DFT results

Compound & Symmetry & System & experimental value & Functional & Remark & Result \\
\hline
TiTeSe₂S₂ & P1̄ & - & - & r²SCAN+D3(BJ) & - & volume 23.5 Å³ per atom \\
MnCo5Ni2 & I4/mmm & on the lattice of MnCo5Pt2 & - & PBEsol+DMFT & - & largest persistent d-electron local moment in the paramagnet 3.663 μ_B; largest instantaneous d-shell magnetic moment 3.794 μ_B \\
half-Heusler ScPtSb & F-43m & - & - & PBEsol0 & - & theoretical Eg 1.70 eV \\
Rh₂Ru & Immm & - & - & r2SCAN & - & vt (polycrystal) 3.912 km s⁻¹; θD^el 540.1 K \\
rock-salt ScS & Fm-3m & -0.75% uniaxial strain along [001] & - & rev-vdW-DF2 & - & min. optical phonon freq. at Γ (imag. as negative) 317.2 1/cm \\
CsBrF2 & Pnnm & +1% biaxial strain in the (010) plane & - & r2SCAN & - & maximum first-shell bond length around fluorine 1.974 Å; perpendicular strain ε⊥ along the (010) normal -0.801 % \\
LaH₂I & R3̄m & applied [112̄0]–[11̄00] shear of +1.5% & - & HSE06+D3(BJ) & - & min. optical phonon freq. at Γ (imag. as negative) 38.89 1/cm \\
Cu2CrS4 & P-42m & - & - & mTASK & doubtful & harmonic average of the effective mass of holes over crystal directions 0.755 m₀ \\
ZrTaNbSi₆ & P2 & - & - & PBEsol & without LO-TO splitting & highest-frequency Γ mode without LO–TO splitting 398 1/cm \\
cubic barium stannate & Pm3̄m & - & smallest direct gap 3.1 eV (cubic perovskite, single crystal, optical transmission) & HSE06 & - & theoretical direct gap Eg,dir 2.950 eV \\
In₄Ga₂P₃As₃ & P3m1 & under 4 GPa & - & r2SCAN & without LO-TO splitting & highest-frequency Γ mode without LO–TO splitting 387 1/cm \\
HfPt₃ & Pm3̄m & fixed TiPt₃ cell & - & HSE06 & - & theoretical Eg 0.00 eV \\
BeO₂ (beryllium peroxide) & Pa3̄ & - & - & HSE06 & - & me* 1.39 m₀ \\
Ba₂CdO₃ & P3̄m1 & - & - & r2SCAN & - & me* 0.39 m₀ \\
In₃Al₂AsSb₄ & R3m & biaxial ε∥ = -1%, (0001) plane & - & PBEsol & - & min. optical phonon freq. at Γ (imag. as negative) 26.64 1/cm \\
LuBiO₄ & C2/c & - & - & r2SCAN & doubtful: two programs disagree under PBEsol & harmonic average of the effective mass of holes over crystal directions 2.968 m₀ \\
VRu2Zn & P4/mmm & -1.5% uniaxial strain along [110], other dimensions held & - & HSE06 & - & mean density of states in a window of roughly ±0.2 eV centred on EF 0.457 states/eV per atom; average band velocity magnitude at EF 4.803 10⁵ m/s; E_strain 4.089 meV per atom; uniaxial stress (tension positive) -6.800 GPa \\
BaSrW₂O₈ & I4̄ & - & - & optPBE-vdW & - & volume 16.3 Å³ per atom \\
TaRuCoMg & F4̄3m & - & - & PBEsol & doubtful & electron-phonon coupling constant λ 0.046; 300 K electron mean free path 37.84 nm \\
BaFeCoP₂ & I4̄m2 & - & - & MACE-MPA-0 (machine-learned potential) & - & min. optical phonon freq. at Γ (imag. as negative) 106.3 1/cm \\
TiCu₂Si & P4/mmm & - & - & HSEsol & - & mean density of states in a window of roughly ±0.2 eV centred on EF 0.328 states/eV per atom; average band velocity magnitude at EF 5.445 10⁵ m/s \\
TaWMoC₃ & R3 & - & - & PET-OMAD-S (machine-learned potential) & - & arithmetic mean of the Voigt and Reuss shear moduli 205.5 GPa; Young's modulus (Voigt–Reuss–Hill average) 508.5 GPa; elastic tensor component C11 557.3 GPa; elastic tensor component C12 169.5 GPa; elastic tensor component C13 181.0 GPa; elastic tensor component C33 751.9 GPa \\
Sb₄Se₃ & R3̄m & - & - & optPBE-vdW & - & volume 29.8 Å³ per atom \\
SnS2 & Pnnm & on the lattice of PbS2 & - & r2SCAN & - & ⟨dNN⟩ 2.382 Å; mean distance d_avg of the 6 nearest atoms from the Sn site 2.985 Å \\